1. Al4GaBP6 in Cm, +3% uniaxial deformation along [010]: HSE06 hybrid DFT theoretical electronic band gap 1.75 eV
2. CrNa3H6 in C2/m, (001)-plane biaxial strain: -1.5%: HSE06 hybrid DFT energy at which optical absorption first reaches 10 per micrometre 5.338 eV, 589 nm reflectivity 7.997 %, index of refraction at 589 nm 1.789, extinction coefficient at 589 nm 0.000, index of refraction at 193 nm 2.043, extinction coefficient at 193 nm 1.241
3. Ti2SiMoC4 in C2/m: optB88-vdW N(E) within ~0.2 eV of E_F 0.320 states/eV per atom
4. Mg4CsSbAs2 in P4/mmm, under biaxial strain of +2% in the (100) plane, other dimensions fixed: HSE06 hybrid DFT theoretical minimum direct band gap 1.535 eV, E_strained − E_unstrained 4.439 meV atom⁻¹, average in-plane stress (tensile positive) 1.181 GPa
5. PdNbTaSe6 in Cm: rVV10 N(E) within ~0.2 eV of E_F 0.166 states/eV per atom
6. Al4Ni5Mo in P4/mmm: HSE06 hybrid DFT theoretical electronic band gap 0.00 eV
7. InMoO4 in P-3m1: PET-OMat-S (machine-learned potential) c44 12.32 GPa, Poisson's ratio (Voigt–Reuss–Hill average) 0.288, polycrystalline P-wave velocity 3.640 km s⁻¹, polycrystalline shear wave velocity 1.986 km s⁻¹, Debye temperature (elastic) 247.4 K
8. Pd5Ti3 in P4/mmm, -2.4% uniaxial deformation along [100]: GGA-PBEsol N(E) within ~0.2 eV of E_F 0.710 states/eV per atom, E_strained − E_unstrained 1.239 meV atom⁻¹, uniaxial stress σ (positive in tension) -0.610 GPa
9. NiPdSi in P4/nmm: GGA-PBEsol ΔH_f -0.73 eV per atom
10. Hg4Cd2S3Se3 in Cm, (100)-plane biaxial strain: -2.4%: WC E_strained − E_unstrained 3.656 meV atom⁻¹, average in-plane stress (tensile positive) -0.903 GPa
11. carbon ditelluride (CTe2) in R-3c, pressure: 1 GPa: HSE06+D3 theoretical minimum direct band gap 1.526 eV
12. ordered PdTe0.5Se0.5S in P1, P1 configuration, 56% heteroatomic pairs: HSE06 hybrid DFT (remark: doubtful: it includes the strain energy of another functional's geometry) total-energy difference E − E(ordered P21) 8.135 meV atom⁻¹
13. GaNi5P in P4/mmm: SevenNet-l3i5 (machine-learned potential) (remark: without LO-TO splitting) highest phonon wavenumber at q = 0 (without LO–TO splitting) 361 1/cm
14. Pt3Pd3Cr2 in Fmmm, in the ferromagnetic phase: GGA-PBEsol V/N 14.2 Å^3/atom
15. delafossite copper(I) gallium oxide in R-3m: WC theoretical minimum direct band gap 1.657 eV; vs experiment: CuGaO2 (Pna21): band gap 1.47 eV (powder, diffuse reflectance absorption edge)
16. Ga2F3 in C2/m: GGA-PBEsol average electron effective mass 0.68 m_e
17. SnNi6Fe5 in C2/m: HSE06 hybrid DFT theoretical electronic band gap 0.00 eV
18. TlBiF6 in Fm-3m, +2.4% [001] uniaxial strain, lateral dimensions fixed: r2SCAN meta-GGA average electron effective mass 0.43 m_e
19. Mg4PdAg2 in R-3m: PET-OMat-S (machine-learned potential) V/N 19.6 Å^3/atom
20. ordered Cd0.25Hg0.75S in R3m, +2.4% uniaxial deformation along [1-100]: r2SCAN meta-GGA ⟨ε_⊥⟩ -0.903 %
21. MgPbS2 in P3m1, pressure: 2 GPa: optB86b-vdW V/N 26.8 Å^3/atom
22. Sr2LiAuIn4 in Amm2: MACE-MPA-0 (machine-learned potential) bulk modulus 33 GPa
23. hcp Co in P63/mmc, -1.6% uniaxial strain along [1-100]: HSE06 hybrid DFT N(E) within ~0.2 eV of E_F 0.514 states/eV per atom, spin polarization ratio near the Fermi energy -62.86 %, maximum atom-resolved spin moment 2.044 μB; vs experiment: unstrained Co (P63/mmc): ordered moment 1.71 μB (powder, for Co)
24. AlIn6N5Sb2 in R3m: r2SCAN meta-GGA V/N 19.5 Å^3/atom